Within rVV10, ZrSn2S5Se (P3m1) is found to have an elastic constant C13 of 15.05 GPa, an elastic constant C33 of 36.03 GPa, an elastic constant C44 of 10.06 GPa and a ν_VRH of 0.257.

Within PBEsol, Zn₂Zr₇HfMg₂ (I4mm) is found to have a density of states within about 0.4 eV of the Fermi energy of 0.924 states/eV per atom, a Voigt–Reuss–Hill shear modulus of 31.89 GPa, an E_VRH of 84.37 GPa, an ω_max(Γ) of the simulation cell of 229.0 cm^-1, an energy relative to the composition-weighted average of MgZr₄Zn and MgHf₄Zn in their P4/mmm forms of -0.292 meV per atom and a ν_VRH of 0.323.

HgTe (F-43m) was studied in MS2, where its computed bandgap equals 0.00 eV. In the lab, HgTe (F-43m) shows a band gap of 0.0 eV (zincblende, 298 K, zero-gap, direct).

Within LDA, Mg3Zn5Ge4 (P-43m) is found to have a formation energy from the elements of 0.00 eV atom⁻¹.

CaBiS2Cl (C2/m) was studied in r2SCAN (remark: without LO-TO splitting), where its highest-frequency Γ mode without LO–TO splitting equals 307 cm^-1.

CoAs2O6 (P-31m) was studied in PBEsol (remark: not the ground state; without LO-TO splitting), where its highest-frequency Γ mode without LO–TO splitting equals 684 cm^-1.

AgNaSe (Cmme) was studied in PBEsol (remark: without LO-TO splitting), where its highest-frequency Γ mode without LO–TO splitting equals 246 cm^-1.

Within BLYP, NaAgCd4Ga2Se8 (Pm) (remark: doubtful: it includes the strain energy of another functional's geometry) is found to have an energy relative to the composition-weighted average of AgCd₂GaSe₄ and NaCd₂GaSe₄ in their Pmn21 forms of 1.150 meV per atom.

Within HSE06, NiIrW₂ (Pmm2) (ε_[100] = -1.5%, uniaxial) is found to have an average volume per atom of 13.9 A^3/atom.

Within HSE06, ordered CdS₀.₈Se₀.₂ (R3m) is found to have a computed lowest direct band-gap energy E_dir of 1.688 eV.

Within PBEsol+DMFT, Co₂C (Pnnm) (ε_[100] = -2.4%, uniaxial) is found to have a largest local d moment surviving at long times in the paramagnet of 0.199 μB, a largest instantaneous d-shell magnetic moment of 1.449 μB and a quasiparticle mass enhancement 1/Z of 1.484.

SnHgCu₂TeSe₃ (Cm) was studied in HSE06, where its computed bandgap equals 0.25 eV.

Within r²SCAN+D3(BJ), Zr₃S₂Se₄ (R3) (ε_[0001] = +2%, uniaxial) is found to have a lowest zone-center optical phonon frequency (negative if imaginary) of 64.51 cm^-1.

Al₄NP₃ (Amm2) was studied in HSE06, where its computed lowest direct band-gap energy E_dir equals 0.466 eV.

Sn7Se5Te2 (R-3m) (+6.75% shear strain between [11-20] and [0001]) was studied in PBEsol, where its lowest zone-center optical phonon frequency (negative if imaginary) equals -40.30 cm^-1.

C₃IN (P2₁/m) (lattice parameters set to C₃BrN values) was studied in PBEsol+D3(BJ) (remark: doubtful: it relaxed to a cell whose proportions differ from the given one's by over 8%), where its computed lowest direct band-gap energy E_dir equals 2.568 eV.

Y₄NO₃ (Pm-3m) was studied in PBEsol, where its ρ(300 K) equals 16.0 μΩ cm.

Within HSE06, Mn₂SrC₂ (I4/mmm) is found to have a lowest zone-center optical phonon frequency (negative if imaginary) of 77.00 cm^-1.

Within HSE06, PbSc2RuO6 (R3) (+1% biaxial strain in the (0001) plane) is found to have a magnetization M of 0.20 μB/atom.

Within r2SCAN, LaC₃O₆H₃ (R3m) is found to have a lowest zone-center optical phonon frequency (negative if imaginary) of 113.0 cm^-1, a relative permittivity εr (electronic contribution, averaged over directions) of 2.908, a directionally averaged long-wavelength refractive index of 1.705 and an extraordinary minus ordinary refractive index of -0.018.

YP₂ (P6/mmm) was studied in RPA@r²SCAN (remark: doubtful: it includes the strain energy of another functional's geometry), where its formation energy from the elements equals -0.74 eV atom⁻¹.

Within BLYP, AuPt (R-3m) is found to have a density of states within about 0.2 eV of the Fermi energy of 0.618 states/eV per atom and a Fermi velocity averaged over the Fermi surface of 6.174 10⁵ m/s.

Cd₇Se₅Te₂ (R-3m) was studied in r2SCAN, where its ρ equals 6.987 g cm⁻³, its mean NN distance equals 2.878 Å, its a-axis length equals 4.091 Å, its unit-cell parameter c equals 70.70 Å and its mean bond length between the Cd site and its 6 nearest neighbours equals 2.902 Å.

ZrSn2Se6 (R-3) was studied in LDA, where its density of states within about 0.2 eV of the Fermi energy equals 0.203 states/eV per atom.

10H-ZnS (P63mc) (-1.5% biaxial strain in the (11-20) plane) was studied in MACE-MPA-0 (machine-learned potential), where its average volume per atom equals 19.9 A^3/atom. Experimentally, unstrained ZnS (10-layer polytype, P63mc) has a volume of 19.76 Å³/atom (diffraction).

Within PBEsol, Cu4Zn3Al (I4/mmm) is found to have a formation energy from the elements of -0.14 eV atom⁻¹.

ZnLi₂SiTe₄ (I-42m) was studied in BLYP+D3(BJ)-ATM, where its bulk elastic modulus equals 37 GPa.

LiY₄LaS₈ (I-4) was studied in HSE06, where its formation energy from the elements equals -2.22 eV atom⁻¹.

Within r2SCAN, RhAgO₂ (P6₃/mmc) is found to have a ρ of 7.886 g cm⁻³, a mean NN distance of 2.059 Å, an a-axis length of 3.079 Å and a mean bond length between the Ag site and its 2 nearest neighbours of 2.101 Å.

Al₃PdTi₂ (R-3m) was studied in PBEsol, where its average volume per atom equals 15.5 A^3/atom.

Fe3PdO (Pm-3m) was studied in MS-PBEl, where its average volume per atom equals 11.7 A^3/atom.

Ni4Ag4Ge (I4/mmm) was studied in optB88-vdW, where its density of states within about 0.2 eV of the Fermi energy equals 0.939 states/eV per atom, its DOS spin polarization near EF equals -26.34 % and its maximum local spin moment equals 0.161 μB.